Computed values

1. Fe (I4/mmm, #139), biaxial ε∥ = +2.4%, (001) plane: WC volume per atom 10.7 Å3/atom; vs expt.: unstrained Fe (Im-3m): volume 11.64 Å³/atom (10 K, diffraction)
2. Ta3NbNi8 (P3m1, #156): PET-OMat-S (machine-learned potential) B0 214 GPa
3. wurtzite InSb (P6_3mc, #186), wurtzite starting geometry: DFT-PBE lattice parameter along the a axis 4.681 Å, lattice parameter c 7.699 Å, mass density 5.378 g/cm3, mean NN distance 2.871 Å, shortest In nearest-neighbor distance 2.871 Å; vs expt.: InSb (P63mc): a = 4.571, c = 7.522 Å (nanostructure, X-ray diffraction); InSb (cubic, F-43m): density 5.775 g/cm³ (300 K)
4. Sc2Cl3Br3 (R3, #146): DFT (LDA) orientationally averaged effective hole mass (harmonic average) 1.004 m_e
5. Al2PAs (R3m, #160): PET-OMat-S+D3(BJ) (machine-learned potential) frequency of the lowest Γ-point optical mode (negative values denote imaginary frequencies) 81.12 cm-1
6. Li2GeWO6 (R-3): DFT-PBE lattice parameter along the a axis 5.069 Å, lattice parameter c 13.23 Å, mass density 6.199 g/cm3, mean NN distance 1.927 Å, distance from oxygen to the closest atom in its first coordination shell 1.912 Å, maximum first-shell bond length around oxygen 1.977 Å
7. ZrNbN2 (P4/mmm): PET-MAD-S 1.6 (machine-learned potential) single-crystal elastic constant C44 48.15 GPa, VRH Poisson's ratio 0.320, longitudinal sound speed in the polycrystalline material 6.795 km s⁻¹, transverse acoustic velocity vT in polycrystalline form 3.496 km s⁻¹, θD from the mean sound velocity 516.5 K
8. Cu3In2ScO6 (P-3m1, #164): WC (remark: doubtful) orientationally averaged effective hole mass (harmonic average) 4.237 m_e
9. SnSi5C6 (R3, #146), uniaxial strain ε = -2.25% along [1-100]: PET-OMat-S (machine-learned potential) volume per atom 11.2 Å3/atom
10. hcp Ni (P63/mmc): PET-OMat-S (machine-learned potential) single-crystal elastic constant C44 55.98 GPa, VRH Poisson's ratio 0.332, longitudinal sound speed in the polycrystalline material 5.832 km s⁻¹, transverse acoustic velocity vT in polycrystalline form 2.928 km s⁻¹, θD from the mean sound velocity 442.1 K; vs expt.: Ni (Fm-3m): Poisson's ratio 0.31 (polycrystal, 295 K), longitudinal speed of sound 5600 m/s (298 K), transverse speed of sound 2960 m/s (from measured elastic properties); Ni (phase not stated): Debye temperature 450 K (low temperature limit)
11. KLaRu2O6 (Amm2, #38), ε_biax = +3.6% in the (001) plane, all other strains zero: DFT-PBEsol E_strain 41.42 meV atom⁻¹, average in-plane stress (tensile positive) 14.15 GPa
12. BiGaSe2Te (R3m, #160): DFT (LDA) electronic DOS g(EF) 0.089 states/eV per atom